Computed values

When AlSiO3 (P-31m) is calculated with GGA-PBEsol, the average volume per atom is 10.8 Å³/atom.

We ran GGA-PBEsol on ZnAuNi3 (C2/c) and found that its average volume per atom is 12.2 Å³/atom.

When C7H4Br2S (P21/m) is calculated with r2SCAN+D3(BJ), the average volume per atom is 13.9 Å³/atom.

We ran SevenNet-l3i5+D3(BJ) (machine-learned potential) on CO2 (P42/mnm) (P = 1 GPa) and found that its average volume per atom is 13.1 Å³/atom. As measured, CO2 (Pa-3) at ambient pressure has a volume of 14.82 Å³/atom (150 K, diffraction).